Computed values

Within PET-OMat-S (machine-learned potential), ScGa3In2N6 in Pm is found to have a max. Γ phonon freq. (computed cell) of 631.6 cm-1.
Within rev-vdW-DF2, Co4Cu5Si3 in P-43m (remark: doubtful: it includes the strain energy of another functional's geometry) is found to have an enthalpy of formation of 0.2 eV atom⁻¹.
Within rev-vdW-DF2, P incorporated on the Te sublattice (P_Te) (next to 3 W) in NbWTe4 in P-6m2 (1/16 substitution) is found to have a unit cell dimension a of 3.587 Å, a unit cell dimension c of 13.77 Å, an avg. dopant–NN distance (3 neighbors) of 2.423 Å and a relative change in volume per atom of -1.616 %.
Within MACE-MPA-0 (machine-learned potential), neutral antisite P on the Al sublattice (P_Al) in ordered Ga0.5Al0.5P in P3m1 (36-atom supercell, referenced to the pure elements) is found to have an energy of formation of 2.5 eV.
A 2D sheet of boron monophosphide in P-6m2 (1 monolayer) was studied in r2SCAN meta-GGA, where its calculated VBM–CBM gap equals 1.1 eV. When bulk BP (F-43m) is measured, the band gap is 2.0 eV (298 K).
Within GGA-PBEsol, Zn substituting for Si (next to 2 Ge and 6 Ni) in Ni4Si3Ge in Pm (16.7% Zn) is found to have a density of states within about 0.4 eV of the Fermi energy of 0.270 states/eV per atom.
Within r2SCAN meta-GGA, thorium titanate in C2/c is found to have a unit cell dimension a of 10.82 Å, a unit cell dimension b of 8.594 Å, a unit cell dimension c of 5.199 Å and a cell angle beta (conventional cell) of 115.1 deg. In experiments on it, a = 10.799, b = 8.57, c = 5.192 Å (single crystal, single-crystal XRD, on the paper's own axes).
Within GGA-PBEsol, the (110) surface of HgTe in F-43m (4.6 Å film) is found to have a conduction band minimum below the vacuum level of 3.7 eV. When HgTe (F-43m) is measured, the electron affinity is 5.5 eV.
Within PBE+D3(BJ), SnPtS2Se2 in Pm is found to have an average interlayer spacing of 5.350 Å.
Within PW91, a neutral Te vacancy (V_Te) (site 3 of 3) in WMoSeTe3 in P3m1 (24-site supercell) is found to have a calculated maximum bandgap in the neighbourhood of the Fermi energy of 0.281 eV and a calculated E_gap (HOMO-LUMO) of 0.264 eV.
NbRu2Al in Fm-3m was studied in GGA-PBE, where its average volume per atom equals 15 Å3/atom. When it is measured, the volume is 14.43 Å³/atom (diffraction).
Within PET-MAD-S 1.6 (machine-learned potential), the (001) AuBe surface in P213 (11.6 Å thick) is found to have a γ_surf of 1.2 J m⁻².
Within GGA-PBE, InGaAlP3 in P3m1 (remark: without LO-TO splitting) is found to have a highest phonon wavenumber at q = 0 (without LO–TO splitting) of 426 cm-1.
The (100) surface of Ta5Nb in P2/m (5.7 Å film) was studied in GGA-PBEsol, where its density of states within about 0.2 eV of the Fermi energy equals 1.130 states/eV per atom.
Neutral antisite Ti on the Cu sublattice (Ti_Cu) in TiCu in P4/nmm (-1.5% biaxial (001) strain, 32-atom supercell, Cu-rich conditions) was studied in PET-MAD-S 1.6 (machine-learned potential), where its energy of formation equals 1.5 eV.
HfZrO4 in I41/a was studied in DFT-LDA (remark: doubtful: it includes the strain energy of another functional's geometry), where its enthalpy of formation equals -4.0 eV atom⁻¹.
A 2D sheet of LiNH2O3 in P21/c (2 monolayers) was studied in r2SCAN meta-GGA, where its calculated VBM–CBM gap equals 2.9 eV.
the (100) WGeSi surface in Cmmm (7.0 Å thick) was studied in vdW-DF2, where its density of states within about 0.2 eV of the Fermi energy equals 0.642 states/eV per atom.
LiAlS2 in C2 was studied in HSE06 hybrid DFT, where its calculated VBM–CBM gap equals 3.5 eV.
LaTaO4 in P2/c was studied in GGA-PBEsol, where its mean separation ⟨d⟩ between lanthanum and its 8 closest neighbors equals 2.492 Å.
Within r2SCAN0, Li2NbBiO6 in R-3 is found to have a calculated maximum bandgap in the neighbourhood of the Fermi energy of 3.631 eV and a calculated E_gap (HOMO-LUMO) of 3.631 eV.
A sheet of GeSb2Se4 in R3m (1 layer) was studied in rev-vdW-DF2 (remark: doubtful), where its ionization potential (IP) equals 5.0 eV.
Within GGA-PBE, the (0001) hexagonal close-packed elemental ruthenium surface (6.4 Å thick) is found to have a γ_surf of 2.5 J m⁻².
Within GGA-PBE, a neutral Cd vacancy (V_Cd) in defect chalcopyrite cadmium gallium telluride (35-atom supercell, referenced to the pure elements) is found to have an energy of formation of 2.3 eV.
S incorporated on the N sublattice (S_N) in zirconium(III) nitride in P-3m1 (1/18 substitution) was studied in MACE-MPA-0 (machine-learned potential), where its ΔE_sub equals 1.1 eV.
Within GGA-PBEsol, iridium(IV) oxide in Cmmm ((110) biaxial strain, ε∥ = +1%) is found to have a unit cell dimension a of 6.294 Å, a unit cell dimension b of 6.406 Å and a unit cell dimension c of 3.197 Å.
Within revPBE, Au incorporated on the Pt sublattice (Au_Pt) in Ir3Pt in Pmmn (doped with 25% gold) is found to have a density of states within about 0.4 eV of the Fermi energy of 1.082 states/eV per atom.
Within WC, the (001) surface of TaAg in P4/nmm (6.0 Å film) (remark: doubtful: it includes the strain energy of another functional's geometry) is found to have a γ_surf of 4.3 J m⁻².
Within DFT-LDA, the (010) orthorhombic magnesium silicon nitride surface (16.2 Å thick) is found to have a conduction band minimum below the vacuum level of 2.8 eV.
Within GGA-PBEsol, ordered CdSe0.25S0.75 in P-43m is found to have an elastic Debye temperature θD of 209.5 K.
Within GGA-PBEsol, the (100) niobium diphosphide surface in C2/m (15.4 Å thick) is found to have an E_vac − EF of 3.7 eV.
A neutral Ni vacancy in pyrite-type NiAs2 in Pa-3 (24-atom cell, As-rich) was studied in GGA-PBEsol (remark: doubtful: it includes the strain energy of another functional's geometry), where its energy of formation equals 2.1 eV.